First-principles data

crystal  symmetry  case  method  remark  result  measured
VHf2TaSi4  Pmmm  at 12 GPa  DFT-r2SCAN  -  calculated band gap 0.00 eV  -
intermetallic SrPd5Ga2  Immm  -2.4% biaxial strain in the (100) plane  DFT-HSE06  -  density of states within about 0.2 eV of the Fermi level 0.218 states/eV per atom; energy relative to the unstrained cell 12.01 meV/atom; mean in-plane stress, positive in tension -4.638 GPa  -
ScGe2BiTe5  R3m  -  optPBE-vdW  -  volume 32.0 Å³ per atom  -
tin nitride Sn3N4  Pnma  -  DFT-r2SCAN  -  formation energy 0.26 eV per atom  -
ScSiTe3  R-3  -  HSE06+D3  -  volume 31.0 Å³ per atom  -
magnesium iron oxide MgFe2O4  Imma  -  SevenNet-l3i5 (machine-learned potential)  -  bulk modulus 130 GPa  MgFe2O4 (inverse spinel, Fd-3m): bulk modulus = 182 GPa (powder)
chromium gallium selenide Cr2Ga2Se5  P-3m1  -  DFT (LDA)  -  magnetic moment 0.79 μB per atom  -
intermetallic Ta8Ru  I4/mmm  +3% biaxial strain in the (100) plane, other dimensions held  PET-OMAD-S (machine-learned potential)  -  energy relative to the unstrained cell 38.47 meV/atom; mean in-plane stress, positive in tension 11.33 GPa  -
intermetallic RuNi2Al3  P-3m1  -  HISS  -  calculated band gap 0.00 eV  -
Li3Y3Pd2PtSi3  Imm2  -  AM05  -  electron effective mass 0.68 electron masses  -
Pb2Mg5S4Se3  R3m  -  PET-MAD-S 1.6+D3(BJ) (machine-learned potential)  -  lowest optical phonon at the zone centre (negative if imaginary) -28.84 cm⁻¹  -
intermetallic Y3FeMg5  P-62m  -  SOGGA  not the ground state  density of states within about 0.2 eV of the Fermi level 1.211 states/eV per atom; spin polarisation near the Fermi level -20.53 %; largest spin moment on one atom 2.272 μB  -
ZrSnSe2Te2  P2/m  -  rVV10  -  volume 30.2 Å³ per atom  -
lead cadmium selenide Pb3CdSe4  Amm2  at 1 GPa  GFN1-xTB (tight binding)  -  volume 25.2 Å³ per atom  -
SrMn2Al9  P6/mmm  -  PBEsol+SOC  -  magnetic moment 0.25 μB per atom  -
alpha-Mg2P2O7  P21/c  -  DFT-PBEsol  -  static dielectric constant 7.0  static permittivity = 6.1 (α, ceramic, microwave frequency)
titanium niobium carbide Ti5NbC3  P31m  -  DFT-HSE06  -  volume 13.2 Å³ per atom  -
actinium chromium aluminum oxide Ac2CrAlO6  P4/mmm  -  DFT-PBEsol  not the ground state  lowest optical phonon at the zone centre (negative if imaginary) 73.19 cm⁻¹  -
strontium niobium sulfide SrNbS3  Pm-3m  -  DFT-r2SCAN  -  lattice constant a 4.838 Å; density 4.059 g/cm³; mean distance to the nearest neighbour 2.619 Å  -
Pt2TaS6  C2/m  -  PET-OMat-S (machine-learned potential)  doubtful: it includes the strain energy of another functional's geometry  formation energy -0.50 eV per atom  -
strontium gallium arsenide SrGa2As2  P6_3/mmc  on the lattice of SrGa2P2  DFT-PBEsol  -  density of states within about 0.2 eV of the Fermi level 0.043 states/eV per atom; shear modulus (Hill average) 43.73 GPa; Young's modulus (Hill average) 112.0 GPa; elastic constant C11 146.9 GPa; elastic constant C12 60.80 GPa; elastic constant C13 54.47 GPa  -
tantalum sulfide TaS2  R-3m  at 1.5 GPa  rev-vdW-DF2  -  density of states within about 0.2 eV of the Fermi level 0.488 states/eV per atom  -
barium iron tin oxide Ba3FeSn2O9  P-3m1  -1.6% uniaxial strain along [11-20]  DFT-r2SCAN  -  magnetic moment 0.27 μB per atom  -
Fe4Ir  I4/m  +1.2% biaxial strain in the (100) plane  PET-OMat-S (machine-learned potential)  -  volume 12.5 Å³ per atom  -